## orthorhombic LaInO₃
r2SCAN results
cell volume per atom: 14.1 Å³/atom
lab value: volume = 13.97 Å³/atom (295 K, diffraction)

## Sn2Nb2O7 [Pc]
r2SCAN results
theoretical E_gap: 1.34 eV
lab value: Sn2Nb2O7 (pyrochlore, cubic, Fd-3m): band gap = 2.22 eV (powder, UV-vis diffuse reflectance)

## Li3TaO4 [I-43m]
HSE06 results
theoretical E_gap: 6.08 eV
lab value: Li3TaO4 (alloy, Fm-3m): band gap = 4.65 eV

## monoclinic Ba₂V₂O₇ [C2/m]
r2SCANh results
theoretical E_gap: 4.65 eV
lab value: Ba2V2O7 (P-1): band gap = 3.09 eV (powder, UV-visible absorption edge)

## BeGaAsTe [R3m]
HSE06 results
theoretical E_gap: 1.73 eV

## tetragonal Ti₃TcRh₂ [P4/mmm]
r2SCAN results
bulk elastic modulus: 210 GPa

## rhombohedral ScZr₂PS₄ [R-3m]
r2SCAN results
ΔE_f: -1.59 eV/atom

## monoclinic Lu₃HfV₄O₁₂ [P2₁/m], neutral vacant oxygen site
r2SCAN results
change in total supercell magnetisation on introducing a vacancy: 0.00 μB

## trigonal Na₂AgTiCl₆ [P-31c]
r2SCAN results
density ρ: 2.81 g/cm3
decomposition energy (negative if stable): 36 meV per atom
E_coh: 3.47 eV/atom

## orthorhombic BaMgTe₂ [Fdd2]
r2SCAN+rVV10 results
cell volume per atom: 37.4 Å³/atom

## monoclinic MnPO₄ [C2/c]
r2SCAN+U results
net spin moment: 0.67 μB/atom

## Sc5SiSb4 [Cmcm], (010) surface
r2SCAN results
surface formation energy: 0.51 J/m²

## monoclinic Ca₈As₂S₅(10-1) slab [P2₁/c]
r2SCAN results
VBM depth below vacuum: 3.92 eV

## Cs6In5AlF18 [P-3m1]
HSE06 results
theoretical E_gap: 3.93 eV

## orthorhombic GeNb₂Mo₂S₈ [Cmce]
r2SCAN+rVV10 results
density ρ: 4.72 g/cm3
decomposition energy (negative if stable): 22 meV per atom
E_coh: 5.19 eV/atom

## V2Mo2O11 [R-3m]
r2SCAN+rVV10 results
ΔE_f: -2.17 eV/atom

## epsilon1-Cu₃Ge(001) slab
r2SCAN results
workfunction: 4.63 eV
lab value: Cu3Ge (Pmmn): work function = 4.47 eV (epitaxial film on sapphire, average value, Kelvin probe force microscopy)

## orthorhombic BaV₂O₆ [C222]
r2SCAN results
net spin moment: 0.00 μB/atom

## tetragonal La₂InH₂ [I4/mmm]
r2SCAN+rVV10 results
bulk elastic modulus: 55 GPa

## Ca6Sc15Th2HfO32 [Pm], neutral O vacancy
r2SCAN results
change in total supercell magnetisation on introducing a vacancy: 1.45 μB

## monoclinic Rb₄NaVWO₄F₈ [Cm]
r2SCAN+rVV10 results
bulk elastic modulus: 29 GPa

## Sc3C2 [C2/m]
r2SCAN results
remark: the magnetic order is undecided
maximum local moment m_max: 0.10 μB
magnetization: 0.14 T
abs(P(E_F)): 66 %

## orthorhombic Ba₂CO₄ [Pnma]
r2SCAN results
net spin moment: 0.00 μB/atom

## tetragonal Ta₂WAu₂ [I4/mmm]
optB86b-vdW results
density ρ: 18.32 g/cm3
decomposition energy (negative if stable): -24 meV per atom
density of states at the Fermi energy: 0.50 per eV per atom

## TiS [P-6m2], (11-20) surface
r2SCAN results
surface formation energy: 1.78 J/m²

## tetragonal Ni₂Cu₂Zn₃Ge [P4/mmm]
r2SCAN+rVV10 results
shear modulus of elasticity: 37 GPa
tensile modulus: 102 GPa

## cubic PtCuAl₂ [Fm-3m]
PBEsol results
net spin moment: 0.00 μB/atom

## tetragonal Cu₂O [I4₁/amd]
r2SCAN results
density ρ: 6.84 g/cm3
decomposition energy (negative if stable): 126 meV per atom
E_coh: 3.93 eV/atom
lab value: Cu2O (Pn-3m): cohesive energy = 3.77 eV per atom (heats of formation); Cu2O (cubic, Pn-3m): density = 6 g/cm³ (298 K)

## monoclinic AgGaP₂S₆ [C2]
HSE06 results
theoretical lowest direct bandgap: 2.36 eV

## Li3Pr4CuMo8O32 [C2]
r2SCANh results
density ρ: 5.20 g/cm3
decomposition energy (negative if stable): 38 meV per atom

## rhombohedral In₃Te₄ [R-3m]
r2SCAN+rVV10 results
exfoliation energy: 18.3 meV/Å²
non-dispersion part of the exfoliation energy: 3.9 meV/Å²

## trigonal NaCaLa₄Pt₆As₆ [P-3m1], neutral vacant lanthanum site
r2SCAN results
change in total supercell magnetisation on introducing a vacancy: 0.00 μB